{"compound": "InAl5P6", "space_group": "P3m1", "system": "on the lattice of InAl5As6", "method": "LDA", "calculated energy gap [eV]": 1.29}
{"compound": "tetragonal intermetallic Co3Pt2Cu3", "space_group": "#99", "system": "(001)-plane biaxial strain: -3%", "method": "r2SCAN", "density of states N(E) averaged over approximately EF ± 0.2 eV [states/eV per atom]": 0.627, "spin polarisation in the vicinity of the Fermi level [%]": -58.45, "largest single-site spin moment (m_max) [μB]": 2.044}
{"compound": "Ga2SiTe", "space_group": "P3m1", "system": "+2% biaxial strain in the (0001) plane", "method": "LDA", "strain energy Es [meV per atom]": 8.757, "⟨σ∥⟩ (tension positive) [GPa]": 2.658}
{"compound": "β-Li3PO4", "space_group": "Pmn21", "system": "+1.5% biaxial strain in the (100) plane", "method": "PBE", "a [angstrom]": 6.085, "unit cell dimension b [angstrom]": 5.354, "cell parameter along the c axis [angstrom]": 4.971, "mass density [g/cm³]": 2.374, "nearest-neighbor distance averaged over all atoms [angstrom]": 1.710, "minimum first-shell distance around P [angstrom]": 1.560, "experiment": "Li3PO4 (Pmn21): a = 6.115, b = 5.239, c = 4.855 Å (diffraction, on the paper's own axes); unstrained Li3PO4 (lithiophosphate, Pmn21): density 2.479 g/cm³ (X-ray density from cell)"}
{"compound": "SnGe3Si2N8", "space_group": "Pm", "method": "SevenNet-l3i5 (machine-learned potential)", "remark": "without LO-TO splitting", "maximum zone-center phonon frequency (no LO-TO splitting) [cm-1]": 912}
{"compound": "trigonal indium gallium antimonide (In3Ga5Sb8)", "space_group": "#156", "method": "PET-MAD-S 1.6 (machine-learned potential)", "lowest zone-center optical phonon frequency (negative if imaginary) [cm-1]": 20.50}
{"compound": "VFeBr6", "system": "sheet", "method": "PBEsol", "a [angstrom]": 6.342, "nearest-neighbor distance averaged over all atoms [angstrom]": 2.487, "geometric thickness (center to center of the outermost atoms) [angstrom]": 2.885}
{"compound": "TaNbO5", "space_group": "Pm", "system": "+1% biaxial strain in the (001) plane", "method": "PBEsol", "calculated smallest direct gap [eV]": 2.168}
{"compound": "orthorhombic intermetallic Mg2Cd", "space_group": "#63", "method": "LDA", "volume [A^3/atom]": 20.0}
{"compound": "monoclinic Ge4SSe3", "space_group": "#6", "system": "(001) in-plane biaxial strain of -2.4%, no out-of-plane cell relaxation", "method": "LDA", "remark": "doubtful: the gap is so narrow that the bands may be inverted", "electron effective mass m* [m_0]": 0.19}
{"compound": "monoclinic GeSi5", "space_group": "#12", "system": "+1% [010] uniaxial strain", "method": "PET-OMAD-S (machine-learned potential)", "strain energy Es [meV per atom]": 0.741, "uniaxial stress (+ tensile, − compressive) [GPa]": 1.200}
{"compound": "monoclinic yttrium rhenium iron oxide (YRe2FeO8)", "space_group": "#13", "method": "PBE+U", "volume [A^3/atom]": 12.3}
{"compound": "Cd7ZnS4Te4", "space_group": "R3m", "system": "+1% uniaxial strain along [0001]", "method": "PET-OMat-S (machine-learned potential)", "strain energy Es [meV per atom]": 0.522, "uniaxial stress (+ tensile, − compressive) [GPa]": 0.576}
{"compound": "CoSe", "space_group": "P63/mmc", "system": "-3.6% uniaxial strain along [0001], other dimensions held", "method": "PBEsol", "lowest zone-center optical phonon frequency (negative if imaginary) [cm-1]": 74.30}
{"compound": "monoclinic MnWO4 (manganese(II) tungstate)", "space_group": "#13", "system": "(100)-plane biaxial strain: +1.5%", "method": "PBE", "magnetic moment [μB per atom]": 0.83}
{"compound": "rhombohedral indium gallium antimonide (InGa4Sb5)", "space_group": "#160", "system": "-1.5% [0001] uniaxial strain", "method": "PET-OMat-S (machine-learned potential)", "strain energy Es [meV per atom]": 1.736, "uniaxial stress (+ tensile, − compressive) [GPa]": -1.178}
{"compound": "orthorhombic titanium zirconium germanide (TiZrGe)", "space_group": "#63", "system": "(001) in-plane biaxial strain of +2.4%, no out-of-plane cell relaxation", "method": "PET-MAD-S 1.6 (machine-learned potential)", "strain energy Es [meV per atom]": 16.69, "⟨σ∥⟩ (tension positive) [GPa]": 5.805}
{"compound": "Ba2LaTaO6", "space_group": "R-3", "system": "+4.5% biaxial strain in the (0001) plane, other dimensions held", "method": "PBE", "remark": "doubtful", "directionally averaged hole effective mass (harmonic mean) [m_0]": 2.787}
{"compound": "cubic intermetallic AuZn2", "space_group": "#225", "system": "keeping the AuAl2 lattice", "method": "PBEsol", "nearest-neighbor distance averaged over all atoms [angstrom]": 2.598, "Zn-site bond length averaged over the 4 nearest neighbours [angstrom]": 2.598}
{"compound": "trigonal tantalum niobium nitride (TaNbN2)", "space_group": "#150", "system": "+1.5% [1-100] uniaxial strain", "method": "SevenNet-l3i5 (machine-learned potential)", "volume [A^3/atom]": 11.8}
{"compound": "rhombohedral MoS2Se2Sn", "space_group": "#160", "method": "PBE+D3(BJ)", "calculated energy gap [eV]": 0.00}
{"compound": "orthorhombic BaSiO3 (barium metasilicate)", "space_group": "#38", "system": "(001)-plane biaxial strain: -2%", "method": "PBEsol", "largest O–ligand distance in the first coordination shell [angstrom]": 1.742, "strain along the (001) plane normal [%]": 1.427}
{"compound": "monoclinic magnesium tin oxide (MgSn3O4)", "space_group": "#6", "method": "revTPSS", "remark": "doubtful: it includes the strain energy of another functional's geometry", "enthalpy of formation [eV per atom]": -1.52}
{"compound": "trigonal magnesium zinc selenide (MgZn2Se3)", "space_group": "#156", "system": "keeping the MgZn2S3 lattice", "method": "PBEsol", "electron effective mass m* [m_0]": 0.14}
{"compound": "MgTlH3", "space_group": "Pm-3m", "method": "PBE", "lowest zone-center optical phonon frequency (negative if imaginary) [cm-1]": 77.33, "average high-frequency dielectric constant": 7.027}
{"compound": "trigonal Ge2Sc2Te5", "space_group": "#164", "system": "(0001)-plane biaxial strain: -1.2%", "method": "MS2", "calculated smallest direct gap [eV]": 0.761}
{"compound": "CaF2-type cobalt disilicide", "system": "(111) in-plane biaxial strain of -2.25%, no out-of-plane cell relaxation", "method": "AM05", "density of states N(E) averaged over approximately EF ± 0.2 eV [states/eV per atom]": 0.319, "average Fermi velocity [10⁵ m/s]": 7.824}
{"compound": "monoclinic SiSn", "space_group": "#8", "system": "(001)-plane biaxial strain: +2%", "method": "GFN1-xTB (tight binding)", "strain energy Es [meV per atom]": 6.294, "⟨σ∥⟩ (tension positive) [GPa]": 1.830}
{"compound": "trigonal ZnGeN2 (zinc germanium nitride)", "space_group": "#156", "method": "LDA", "volume [A^3/atom]": 11.2, "experiment": "ZnGeN2 (Pna21): volume 11.40 Å³/atom (diffraction)"}
{"compound": "monoclinic potassium ruthenium hafnium oxide (KRuHf2O6)", "space_group": "#12", "method": "r2SCAN", "calculated energy gap [eV]": 0.32}
{"compound": "NbMoN2", "space_group": "P-6m2", "system": "+1% biaxial strain in the (0001) plane", "method": "PBEsol", "volume [A^3/atom]": 10.3}
{"compound": "rhombohedral barium strontium fluoride (BaSrF4)", "space_group": "#166", "method": "PET-MAD-S 1.6 (machine-learned potential)", "enthalpy of formation [eV per atom]": -4.23}